Formula, Symmetry, System, Functional, Remark, Result, experimental value
Ca2AlNbO6, #12, -, GGA-PBEsol, -, enthalpy of formation -3.13 eV per atom, -
Sr3HfGeO7, #107, -, r²SCAN, -, length of lattice vector a 4.006 Å; c 20.23 Å; theoretical density 6.402 g/cc; mean nearest-neighbour distance 2.101 Å, -
Mn2FeAl3, P4/mmm, +1% biaxial strain in the (001) plane, GGA-PBEsol, -, calculated band gap 0.00 eV, -
Ga8N4P2SbAs, #8, -, r²SCAN, doubtful: the result may have an error that comes from the set-up or the analysis, average Ga-site bond length (first coordination sphere) 2.188 Å, -
Rh4PtSi2, #166, -, GGA-PBEsol, without LO-TO splitting, highest phonon wavenumber at q = 0 (without LO–TO splitting) 332 cm⁻¹, -
Ba2LaTaO6, #148, pressurized to 6 GPa, r²SCAN, -, average volume per atom 15.5 Å³/atom, -
CaAs4, P21/c, -, GGA-PBEsol, -, enthalpy of formation -0.36 eV per atom, -
SrAgBi, P-6m2, -, WC, -, enthalpy of formation -0.58 eV per atom, -
HfPd4Al3, #166, under biaxial strain of -2% in the (0001) plane, MS-B86bl, -, electronic density of states near the Fermi level (within about 0.2 eV) 0.502 states/eV per atom, -
BaSrAg2BiSb, #44, -, LDA, doubtful: it includes the strain energy of another functional's geometry, enthalpy of formation -0.72 eV per atom, -
Sc3Ni, Cmcm, -, r²SCAN, -, average volume per atom 20.8 Å³/atom, -
half-Heusler ErNiSb, #216, "+2% biaxial strain in (110), no Poisson relaxation", GGA-PBEsol, -, total magnetic moment per atom 0.95 μB/atom, -
SrLaBiZrO6, #146, -, HSE06+BSE, -, R at 589 nm 14.89 %; real refractive index (589 nm) 2.257, -
beta-diarsenic tritelluride, #166, under biaxial strain of +0.75% in the (0001) plane, rev-vdW-DF2, -, average volume per atom 28.3 Å³/atom, unstrained As2Te3 (C2/m): volume 28.45 Å³/atom (diffraction)
Mg2PdAl, #123, uniaxial strain ε = -2.4% along [100], EAM (force field), -, total energy per atom referenced to zero strain 0.159 meV/atom; longitudinal stress in uniaxial tension (+) or compression (−) -0.116 GPa, -
SrCa2In2As4, #1, Cm ordering, HSE, doubtful: it includes the strain energy of another functional's geometry, ΔE relative to the C2/m configuration 15.03 meV/atom, -
GaSF, #156, pressurized to 1 GPa, rVV10, -, harmonic mean of the directional hole effective masses 1.692 m₀, -
HfPd2In, P4/mmm, -, OFR2, -, electronic density of states near the Fermi level (within about 0.2 eV) 0.570 states/eV per atom, -
CoCu2Al3, #164, -, vdW-DF-C09, -, electronic density of states near the Fermi level (within about 0.2 eV) 0.289 states/eV per atom, -
tin monocarbide (SnC), #225, -, GGA-PBEsol, -, calculated band gap 0.00 eV, -
Rb2TlLuCl6, #123, -, PET-OMat-S (machine-learned potential), without LO-TO splitting, highest phonon wavenumber at q = 0 (without LO–TO splitting) 279 cm⁻¹, -
In3Ga4AlAs8, #6, under biaxial strain of +2% in the (010) plane, GGA-PBEsol, -, average volume per atom 25.4 Å³/atom, -
VRh3, Pm-3m, -, PBEsol+SOC, -, electronic density of states near the Fermi level (within about 0.2 eV) 0.612 states/eV per atom; average Fermi velocity 4.707 10⁵ m/s, -
NiPdAuZn3, I4/mmm, "+1.5% biaxial strain in the (110) plane, other dimensions held", r²SCAN, -, mean nearest-neighbour distance 2.618 Å; shortest Zn–neighbor distance in the first coordination shell 2.512 Å; distance from Zn to its farthest first-shell neighbor 3.051 Å, -